At the DFT-PBE level, chalcopyrite CdSnAs2 (I-42d) shows a volume of 29.4 Å³ per atom.
At the G0W0@PBE level, tetragonal TlS (I4/mcm) (at the r2SCAN+rVV10 geometry) shows a calculated band gap of 1.17 eV. In experiments on it, the band gap is 1.1 eV (single crystal).
At the r2SCAN+D4 level, CsCl-type HfRh shows a net magnetic moment of 0.00 μB per atom.
At the r2SCAN+D4 level, L12 FeNi₃ shows an isotropic shear modulus of 108 GPa, an isotropic Young's modulus of 277 GPa, an isotropic Poisson's ratio of 0.286, an elastic constant C11 of 304 GPa, an elastic constant C12 of 172 GPa and an elastic constant C13 of 172 GPa. When it is measured, the C11 is 246 GPa (298 K) and the C12 is 148 GPa (298 K).
At the LAK level, alunite (KAl₃(SO₄)₂(OH)₆) shows a lattice constant a of 6.997 Å and a lattice constant c of 17.224 Å. When it is measured, a = 6.982, c = 17.32 Å (alunite).
According to revPBE+D3, HoAu₂ (I4/mmm) has a formation energy of -0.86 eV per atom.
According to r2SCANh, WAl₄ (Cm) has a volume of 15.8 Å³ per atom.
At the vdW-DF-cx level, La₂Ti₂O₇ (P2₁) shows a volume of 12.5 Å³ per atom. When it is measured, the volume is 12.65 Å³/atom (diffraction).
According to HSE06+D3, Rh2VSn (I4/mmm) (remark: in its own antiferromagnetic order) has a net magnetic moment of 0.00 μB per atom.
At the DFT-PBEsol level, Rb₂In₂(Te₄O₁₀)(TeO₃)₂ (P1̄) shows a lattice constant a of 5.780 Å, a lattice constant b of 7.569 Å, a lattice constant c of 11.080 Å, a cell angle α of 78.92 degrees, a cell angle β of 89.71 degrees and a cell angle γ of 71.61 degrees.
At the RPBE level, Ti₃SiC₂ (P6₃/mmc) shows a lattice constant a of 3.092 Å and a lattice constant c of 17.839 Å. When Ti3SiC2 (P63/mmc) is measured, a = 3.058, c = 17.623 Å (diffraction).
At the revPBE level, YB6 (Pm-3m) shows a volume of 10.0 Å³ per atom.
At the DFT-PBEsol level, stolzite (PbWO₄) shows a volume of 14.8 Å³ per atom. As measured, PbWO4 (I41/a) has a volume of 15.04 Å³/atom (290 K, diffraction).
According to optB88-vdW, Ca₁₀Ge₁₆B₆O₅₁ (Pba2) has a lattice constant a of 15.198 Å, a lattice constant b of 26.517 Å and a lattice constant c of 4.751 Å.
According to r2SCANh, Mo2BC (Cmcm) has a volume of 10.2 Å³ per atom.
At the B3LYP level, Ba5Nb4O15 (P-3m1) shows a lattice constant a of 5.858 Å and a lattice constant c of 11.964 Å. In the lab, Ba5Nb4O15 (P-3m1) shows a = 5.788, c = 11.778 Å (5H).
According to r2SCAN+rVV10, K₂Ca(CO₃)₂ (R3̄m) has an isotropic shear modulus of 23.8 GPa, an isotropic Young's modulus of 62.7 GPa, an isotropic Poisson's ratio of 0.320, an elastic constant C11 of 138 GPa, an elastic constant C12 of 45.7 GPa and an elastic constant C13 of 37.2 GPa.
At the r2SCAN, corrected for spin-orbit coupling level, C15 ScIr₂ (Fd3̄m) shows a formation energy of -0.82 eV per atom. In the lab, it shows a formation enthalpy of -199 kJ/mol (by direct synthesis calorimetry).
According to DFT-HSE06, olivine LiMgPO₄ has a lattice constant a of 10.145 Å, a lattice constant b of 5.903 Å and a lattice constant c of 4.681 Å. In experiments on LiMgPO4 (Pnma), a = 10.147, b = 5.909, c = 4.692 Å (diffraction, on the paper's own axes).
At the BLYP level, palmierite-type Sr₃(PO₄)₂ shows an isotropic shear modulus of 29.9 GPa, an isotropic Young's modulus of 79.2 GPa, an isotropic Poisson's ratio of 0.324, an elastic constant C11 of 121 GPa, an elastic constant C12 of 60.2 GPa and an elastic constant C13 of 41.0 GPa.
According to RPBE, spinel ZnCr₂S₄ (Fd3̄m) has a lattice constant a of 10.130 Å. Measurements on ZnCr2S4 (Fd-3m) find a = 9.983 Å (spinel).
At the DFT-r2SCAN level, skutterudite CeFe₄P₁₂ shows a formation energy of -0.59 eV per atom.
According to DFT-PBEsol, NaCeP₂Se₆ (P2₁/c) has a lattice constant a of 12.044 Å, a lattice constant b of 7.657 Å, a lattice constant c of 11.557 Å and a cell angle β of 111.79 degrees.
At the revPBE+D3 level, ThSi2-type BaGe2 (I41/amd) shows a volume of 27.3 Å³ per atom. Measurements on BaGe2 (I41/amd) find a volume of 27.76 Å³/atom (diffraction).